Computed values

compound, symmetry, case, theory, remark, result, experiment
Sr2Sb2O2Se3, No. 12, -, HSE06, -, calculated band gap 1.21 eV, "Sr2Sb2O2Se3 (P21/c): band gap = 1.72 eV (powder, diffuse reflectance)"
B2 TiPt, -, -, LAK, doubtful: it includes the strain energy of another functional's geometry, energy relative to the Pmma structure 152.9 meV/atom, -
SnGeSe, No. 129, -, PET-MAD-S 1.6 (machine-learned potential), -, volume 24.9 Å³/atom, -
NaLi2LaBi2, P-3m1, -, r2SCAN, -, lowest optical phonon at the zone centre (negative if imaginary) 66.05 cm⁻¹, -
NaClF, I4/mmm, +0.8% biaxial strain in the (110) plane, r2SCAN, -, electron effective mass 1.12 m_e, -
N, No. 4, at 2 GPa, HSE06+D3, -, calculated band gap 8.94 eV, "N2 (Pa-3): optical gap = 8.5 eV (film, 6 K, VUV absorption)"
CoRuAs, No. 216, -, PBEsol, -, formation energy -0.01 eV/atom, -
Cs2Ge2Se5, P21/c, -, HSE06, -, calculated smallest direct gap 2.946 eV, -
GeSn6C, No. 160, at 2 GPa, r2SCAN, -, density of states within about 0.2 eV of the Fermi level 0.293 states/eV per atom, -
Sc2InSe, No. 194, -, HSE06, -, calculated band gap 0.00 eV, -
K2LiAs, Cmcm, -, PET-MAD-S 1.6 (machine-learned potential), -, volume 30.3 Å³/atom, -
BaAu2HfSe4, No. 23, -, PET-OMAD-S (machine-learned potential), -, formation energy -0.93 eV/atom, -
RaN2, No. 15, -0.75% biaxial strain in the (010) plane, TASK, -, density of states within about 0.2 eV of the Fermi level 0.595 states/eV per atom, -
AlBNP, No. 12, at 10 GPa, LDA, -, electron effective mass 0.40 m_e, -
Pd2In3, No. 164, -3% biaxial strain in the (10-10) plane, vdW-DF3-opt2, -, density of states within about 0.2 eV of the Fermi level 0.296 states/eV per atom, -
MnGeS3, Cmcm, -, PBEsol+DMFT, -, largest lasting moment of a d shell in the paramagnet 4.006 μB; largest instantaneous moment of a d shell 4.140 μB, -
MoCo7, No. 187, -, r2SCAN, doubtful; without LO-TO splitting, highest zone-center phonon 279 cm-1, -
BaCaTe2, P4/mmm, -, vdW-DF-C09, -, bulk modulus 40 GPa, -
HfTiVSe6, No. 8, -1.5% uniaxial strain along [010], HSE06+D3(BJ), -, magnetic moment 0.17 μB/atom, -
ordered ZrAuAl0.25Ga0.75, No. 215, +3% uniaxial strain along [001], HSE06, -, density 9.306 g/cm³; mean distance to the nearest neighbour 2.715 Å; shortest distance from Zr to its first shell of neighbours 2.715 Å; longest distance from Zr to its first shell of neighbours 2.740 Å; mean transverse strain -1.010 %, -
MgGeN2, No. 166, "+1% uniaxial strain along [1-100], other dimensions held", HSE06, -, mean distance to the nearest neighbour 2.070 Å; shortest distance from Ge to its first shell of neighbours 2.027 Å; longest distance from Ge to its first shell of neighbours 2.044 Å, -
Sr2Ta2O7, Cmc21, "+3% biaxial strain in the (001) plane, other dimensions held", PBEsol, -, calculated smallest direct gap 2.756 eV, unstrained Sr2Ta2O7 (Cmcm): band gap = 4.5 eV
FeCoAl2, P4/mmm, -, PBEsol+SOC, -, "density of states within about 0.2 eV of the Fermi level 0.730 states/eV per atom; largest spin moment on one atom 0.604 μB; largest orbital moment on one atom, in size 0.034 μB", -
ordered TiCoPdGa0.5Al0.5, No. 115, -, PET-OMat-S (machine-learned potential), -, volume 14.0 Å³/atom, -